DFT results

Calculations on beta-brass (CuZn) (Pm-3m, #221) with rev-vdW-DF2 (remark: has imaginary modes) yield a volume of 13 Å³/atom. As measured, CuZn (Pm-3m) has a volume of 12.77 Å³/atom (diffraction).
With rev-vdW-DF2, we obtain for alpha-B2O3 (P3121) (remark: has imaginary modes) a volume of 9 Å³/atom. Measurements on B2O3 (P3121) find a volume of 9.05 Å³/atom (diffraction).
With rev-vdW-DF2, we obtain for orthorhombic W₃O₈ (Pbam, #55) a volume of 13 Å³/atom.
With rev-vdW-DF2, we obtain for cubic titanium difluoride (TiF₂) (Fm-3m, #225) (remark: open d shells are described poorly without a U) a volume of 11 Å³/atom. In experiments on it, the volume is 11.42 Å³/atom (diffraction).
With rev-vdW-DF2, we obtain for orthorhombic Ta₂P (Pnnm, #58) a volume of 16 Å³/atom.
With rev-vdW-DF2, we obtain for monoclinic Pt₅P₂ (C2/c, #15) a volume of 16 Å³/atom.
With rev-vdW-DF2, we obtain for cubic boron phosphide a volume of 12 Å³/atom. In experiments on BP (F-43m), the volume is 11.68 Å³/atom (diffraction).
Calculations on CdI2-type cobalt dioxide with rev-vdW-DF2 (remark: has imaginary modes; open d shells are described poorly without a U) yield a volume of 10 Å³/atom. When CoO2 (Cm) is measured, the volume is 10.12 Å³/atom (diffraction).
Calculations on rhombohedral nickel trifluoride (NiF₃) (R-3, #148) with rev-vdW-DF2 (remark: open d shells are described poorly without a U) yield a volume of 11 Å³/atom.
With rev-vdW-DF2, we obtain for hexagonal copper iodide (CuI) (P6₃mc, #186) a volume of 27 Å³/atom. In experiments on CuI (F-43m), the volume is 29.08 Å³/atom (diffraction).
Calculations on WC-type molybdenum phosphide with rev-vdW-DF2 yield a volume of 14 Å³/atom. When it is measured, the volume is 14.35 Å³/atom (diffraction).
Calculations on rhombohedral tungsten(III) chloride (WCl₃) (R-3, #148) with rev-vdW-DF2 (remark: has imaginary modes; open d shells are described poorly without a U) yield a volume of 23 Å³/atom.
With rev-vdW-DF2, we obtain for CrB-type NbB (Cmcm) a volume of 11 Å³/atom. In the lab, it shows a volume of 11.39 Å³/atom (diffraction).
Calculations on monoclinic Mo₃Al₈ (C2/m, #12) with rev-vdW-DF2 yield a volume of 15 Å³/atom.
Calculations on monoclinic Ru₄Al₁₃ (C2/m, #12) with rev-vdW-DF2 yield a volume of 15 Å³/atom.
Calculations on rutile zinc fluoride with rev-vdW-DF2 yield a volume of 12 Å³/atom. Experimentally, it has a volume of 11.56 Å³/atom (diffraction).
With rev-vdW-DF2, we obtain for BiI3-type vanadium triiodide (remark: open d shells are described poorly without a U) a volume of 34 Å³/atom.
With r²SCAN, we obtain for Rh (Fm-3m) a volume of 14 Å³/atom. Experiment gives it a volume of 13.75 Å³/atom (diffraction).
Calculations on orthorhombic hafnium diphosphide (HfP₂) (Pnma, #62) with rev-vdW-DF2 yield a volume of 16 Å³/atom.
Calculations on cubic tantalum dihydride (TaH₂) (Fm-3m, #225) with rev-vdW-DF2 yield a volume of 8 Å³/atom.
With rev-vdW-DF2, we obtain for cubic trinickel silicide (Ni₃Si) (Pm-3m, #221) a volume of 11 Å³/atom.
With rev-vdW-DF2, we obtain for monoclinic VO₃ (C2/m, #12) (remark: has imaginary modes; open d shells are described poorly without a U) a volume of 14 Å³/atom.
With rev-vdW-DF2, we obtain for rhombohedral nickel(II) oxide (NiO) (R-3m, #166) (remark: open d shells are described poorly without a U) a volume of 9 Å³/atom. Measurements on NiO (Fm-3m) find a volume of 9.12 Å³/atom (diffraction).
With rev-vdW-DF2, we obtain for cubic nickel diphosphide (Pa-3, #205) a volume of 14 Å³/atom. Experiment gives NiP2 (C2/c) a volume of 14.50 Å³/atom (diffraction).